Simulation summary

crystal; space group; system; experiment; method; remark; result
Pd7Au; Fm-3m; Zn substituting for Pd (next to 2 Au and 10 Pd), 1 in 28; -; hybrid DFT (HSE06); -; ΔE_sub -1.95 eV
Cu3SbSe4; I-42m; -; -; DFT (r2SCAN); -; D(E) averaged from about 0.4 eV below to about 0.4 eV above E_F 0.333 states/eV per atom
AgCu6In; P-6m2; -; -; DFT (r2SCAN); -; "cell length a 5.364 angstrom; c lattice constant 4.297 angstrom"
InAl5; No. 10; -; -; DFT (PBEsol); -; "power reflection coefficient at 589 nm 93.01 %; refractive index at 589 nm 0.906; imaginary part of the refractive index at 589 nm 6.945; refractive index at 193 nm 0.109; imaginary part of the refractive index at 193 nm 2.179"
BaScCuTe3; P21/m; -; -; hybrid DFT (HSE06); -; formation energy per atom -1.39 eV atom⁻¹
Sr2Zn3InAl4; P-4m2; -; -; r2SCAN+D3(BJ); -; D(E) averaged from about 0.4 eV below to about 0.4 eV above E_F 0.298 states/eV per atom
HfTiNbPd; No. 99; (110) facet, slab thickness = 4.6 Å; -; DFT (r2SCAN); -; D(E) averaged from about 0.2 eV below to about 0.2 eV above E_F 1.168 states/eV per atom
Hf2N2Se; P63/mmc; (11-20) surface, 5.4 Å film; -; HISS; -; theoretical direct gap E_g,dir 2.651 eV
Ruddlesden-Popper Sr2TiO4; I4/mmm; Fe substituting for Ti, 1 in 5; undoped Sr2TiO4 (I4/mmm): band gap = 3.52 eV (powder, 295 K, diffuse reflectance); B3LYP; doubtful; theoretical width of the largest electronic gap close to E_F 3.431 eV
SrY2Al9; No. 166; neutral Al vacancy (V_Al) (site 1 of 3), 48-atom cell, chemical potentials of the pure elements; -; hybrid DFT (HSE06); doubtful: it includes the strain energy of another functional's geometry; E_form 1.45 eV
ordered In0.2Al0.8P; No. 82; (100) facet, slab thickness = 13.1 Å; -; r2SCAN+D3(BJ)-ATM; -; theoretical bandgap 0.95 eV
CuHg2AlS4; I-4; -; -; DFT (PBEsol); -; "elastic stiffness c44 33.22 GPa; VRH Poisson's ratio 0.354; v_L (polycrystal) 4.175 km s⁻¹; polycrystalline shear wave velocity 1.987 km s⁻¹; Debye temperature from elastic constants 239.7 K"
KLiCu2Cl4; I222; (001) surface, 16.0 Å film; -; hybrid DFT (HSE06); -; IP 6.28 eV
FeTi2O5; No. 2; neutral Ti vacancy (V_Ti), calculated in a cell of 32 atoms; -; hybrid DFT (HSE06); -; "mean outward relaxation of the nearest neighbours around the defect 0.230 angstrom; maximum change in position of a host atom 0.377 angstrom"
SrPt2ZnGe; No. 119; (100) facet, slab thickness = 8.7 Å; -; hybrid DFT (HSE06); -; electron work function 3.70 eV
Sb2Se2Te; R3m; S substituting for Te, 1 in 7; -; MS1; doubtful: it includes the strain energy of another functional's geometry; ΔE_sub -0.01 eV
Cu2FeSiSe4; No. 42; -; -; hybrid DFT (HSE06); not the ground state; net magnetic moment μ 0.50 Bohr magnetons per atom
BaAl2Si2; No. 139; (101) facet, slab thickness = 4.0 Å; -; hybrid DFT (HSE06); doubtful: it includes the strain energy of another functional's geometry; γ_surf 0.89 J m⁻²
K2LiSb; Cmcm; neutral K vacancy, 32-atom cell, from the pure elements; -; DFT (PBEsol); -; E_form 1.72 eV
CrP; I41md; (100) surface, 6.0 Å film; -; PBEsol+DMFT; -; "largest long-lived d-shell local moment in the paramagnetic state 3.215 Bohr magnetons; highest instantaneous on-site magnetic moment of the d electrons 3.525 Bohr magnetons"
MgB7; No. 12; Cl incorporated on the B sublattice (Cl_B) (site 1 of 5), 1 out of 56; -; DFT (r2SCAN); -; ΔE_sub 7.39 eV
SrAuZnGa2; No. 119; neutral Ga vacancy (V_Ga), calculated in a cell of 25 atoms; -; BEEF-vdW; -; D(E) averaged from about 0.4 eV below to about 0.4 eV above E_F 0.459 states/eV per atom
Hf3Ta2S2Se8; No. 8; neutral Hf vacancy (V_Hf) (site 3 of 3), calculated in a cell of 30 atoms; -; rev-vdW-DF2; -; D(E) averaged from about 0.4 eV below to about 0.4 eV above E_F 0.257 states/eV per atom
Hf4GePN2; P-6m2; neutral P vacancy, 32-atom cell; -; DFT (PBEsol); -; D(E) averaged from about 0.4 eV below to about 0.4 eV above E_F 0.401 states/eV per atom
ordered CdS0.2Te0.8; No. 87; -; -; DFT (PBEsol); -; formation energy per atom -0.29 eV atom⁻¹
MgMn2P2O8F2; No. 2; -; -; DD-RSH-CAM; -; "theoretical width of the largest electronic gap close to E_F 5.405 eV; theoretical energy gap between occupied and unoccupied states 5.405 eV; maximum site-projected spin moment 3.638 Bohr magnetons"
NbNO; C2/m; -; -; MACE-MPA-0 (machine-learned potential); -; formation energy per atom -1.73 eV atom⁻¹
MgMn2F6; R-3; (0001) surface, 15.2 Å film; -; DFT (PBEsol); doubtful: the cell's symmetry or starting geometry may have kept it from a lower structure; conduction band minimum below the vacuum level 4.29 eV
Ti3Ir2Sn3; No. 189; Nb incorporated on the Ti sublattice (Nb_Ti), 1 out of 9; -; hybrid DFT (HSE06); -; ΔE_sub 0.59 eV
anti-rutile Ti2N; -; -; -; revTPSS; -; D(E) averaged from about 0.4 eV below to about 0.4 eV above E_F 0.504 states/eV per atom
ZnAl2GeN4; No. 121; B incorporated on the Ge sublattice (B_Ge), 1 out of 5; -; DFT-LDA; -; "net spin magnetisation per cell 0.989 Bohr magnetons; maximum site-projected spin moment 0.095 Bohr magnetons"
Li2TlCl3; -; film, in (010) orientation,, ~8 Å thick, indexed on the ordered crystal's axes, outermost Tl replaced by Rb; -; DFT-LDA; -; theoretical direct gap E_g,dir 4.099 eV